DFT results

S (C2/c, no. 15) by rev-vdW-DF2 -> hole mass (harmonic mean over directions) 0.401 m_e
Ni5Si2 (C2/c, no. 15), using the Pd5Si2 cell parameters by optPBE-vdW -> computed band gap 0.0 eV
Sc4ZrN5 (I4/m), +1% biaxial strain in the (100) plane by MS0 -> density of states within about 0.2 eV of the Fermi level 0.143 states/eV per atom
Fe2Ni9Pb (P4/mmm, no. 123), using the Fe2Ni9Ge cell parameters by MACE-MPA-0 (machine-learned potential) -> shear modulus (Hill average) 101.1 GPa, Young's modulus (Hill average) 268.4 GPa, elastic constant C11 353.2 GPa, elastic constant C12 213.4 GPa, elastic constant C13 212.6 GPa, elastic constant C33 347.4 GPa
CuGeF6 (R-3, no. 148) by HSE06 -> net moment 0.1 μB/atom
W2S (C2/m, no. 12), using the W2Se cell parameters by r²SCAN -> density of states within about 0.4 eV of the Fermi level 0.542 states/eV per atom
CuRhI6 (C2/m) by rev-vdW-DF2 -> energy of formation -0.5 eV/atom
Fr3HBr2 (P-3m1, no. 164) by r²SCAN -> energy of formation -1.4 eV/atom
Sc2CrAg (P4/mmm, no. 123) by r²SCAN -> density of states within about 0.2 eV of the Fermi level 0.821 states/eV per atom, mean Fermi velocity 2.897 10⁵ m/s, spin polarisation near the Fermi level -35.58 %, largest spin moment on one atom 2.616 μB
BaSb3 (P21/c, no. 14) by HSE06 -> lattice constant a 7.109 Å, lattice constant b 8.252 Å, lattice constant c 10.35 Å, density 5.665 g/cm³, mean distance to the nearest neighbour 3.012 Å, β of the conventional cell 104.0 °
Ti5Al11 (P4mm, no. 99) by PBEsol -> volume 16 Å³/atom
Ge5Si7C4 (Pm, no. 6), +2% strain applied along the [001] axis by optPBE-vdW -> density of states within about 0.4 eV of the Fermi level 0.090 states/eV per atom
CaFeCoC2 (I-4m2, no. 119) by HSE06 (remark: without LO-TO splitting) -> top optical phonon 650 cm-1
K4In4As3P (P1, no. 1) by LDA (remark: doubtful: it includes the strain energy of another functional's geometry) -> energy of formation -0.4 eV/atom
NbSn2S3Se3 (R3) by LDA (remark: doubtful: the average over energy may be far from the value at the Fermi level itself, and can even change the other way) -> density of states within about 0.2 eV of the Fermi level 0.238 states/eV per atom
Y4SiO8 (C2/m, no. 12) by PBEsol -> mean electron mass 0.56 m_e
Ti2N2S (Cmc21, no. 36), +2% strain applied along the [001] axis by evGW0@PBEsol (remark: doubtful: the step to a band edge, which was taken from another method's bands, may not hold here) -> computed band gap 3.0 eV
MgCo2O3 (Cmmm, no. 65) by PET-OMat-S (machine-learned potential) (remark: without LO-TO splitting) -> top optical phonon 658 cm-1
In4Ga2AlAs7 (C2, no. 5), +0.8% isotropic strain within the (001) plane by HSE06 -> lattice constant a 13.36 Å, lattice constant b 5.964 Å, lattice constant c 9.270 Å, density 5.220 g/cm³, mean distance to the nearest neighbour 2.523 Å, shortest distance from In to its first shell of neighbours 2.633 Å
Pd2NiSn4 (R-3m), +1.5% uniaxial strain along [1-100] by HISS -> density of states within about 0.2 eV of the Fermi level 0.270 states/eV per atom, energy relative to the unstrained cell 1.092 meV/atom, uniaxial stress, positive in tension 1.024 GPa
Al2SbBi (P-4m2, no. 115) by LDA -> bulk modulus 51 GPa
Fe5BGe2 (I4/mcm, no. 140), using the Fe5BSi2 cell parameters by r²SCAN -> transverse speed of sound in a polycrystal 3.438 km/s, elastic Debye temperature 523.8 K
BaCa3S4 (Cmmm, no. 65) by r²SCAN -> hole mass (harmonic mean over directions) 0.591 m_e, shear modulus (Hill average) 35.93 GPa, Young's modulus (Hill average) 88.82 GPa, Poisson's ratio (Hill average) 0.236, longitudinal speed of sound in a polycrystal 5.777 km/s
MgCl2, two-dimensional (2D) nanosheet, biaxial in-plane strain ε = -0.5% by WC -> computed smallest direct gap 6.350 eV
IrRh6In (P4/mmm) by r²SCAN -> shear modulus (Hill average) 128.9 GPa, Young's modulus (Hill average) 330.2 GPa, elastic constant C11 399.5 GPa, elastic constant C12 186.3 GPa, elastic constant C13 182.0 GPa, elastic constant C33 367.0 GPa
Ni6IrPt (P4/mmm, no. 123), using the Rh6IrPt cell parameters by PBEsol -> density of states within about 0.2 eV of the Fermi level 1.705 states/eV per atom, spin polarisation near the Fermi level -59.95 %, largest spin moment on one atom 0.888 μB
GaAl4SbAs4 (Imm2, no. 44) by HLE17 -> hole mass (harmonic mean over directions) 0.362 m_e
Rb2MgPo2 (Ibam, no. 72) by PBEsol -> computed smallest direct gap 1.617 eV
Ag2HfSeO6 (R3) by SevenNet-l3i5 (machine-learned potential) -> elastic constant C11 158.8 GPa, elastic constant C12 93.06 GPa, elastic constant C13 42.33 GPa, elastic constant C33 88.03 GPa, elastic constant C44 -8.81 GPa
CaSnTeO6 (P312, no. 149), +3% strain applied along the [1-100] axis by PBEsol -> hole mass (harmonic mean over directions) 3.375 m_e, energy relative to the unstrained cell 6.123 meV/atom, uniaxial stress, positive in tension 5.019 GPa
S8O (Pca21, no. 29), at 8 gigapascals by r²SCAN+D3(BJ) -> lattice constant a 11.94 Å, lattice constant b 7.510 Å, lattice constant c 7.066 Å, density 2.856 g/cm³, mean distance to the nearest neighbour 1.882 Å, shortest distance from S to its first shell of neighbours 1.485 Å; vs experiment: S8O (Pca21): a = 13.197, b = 7.973, c = 8.096 Å (diffraction, on the paper's own axes); S8O (Pca21) at ambient pressure: density 2.13 g/cm³
NaCd2InS4 (Cm, no. 8), using the AgCd2InS4 cell parameters by PBEsol -> median energy of the optical transitions 5.626 eV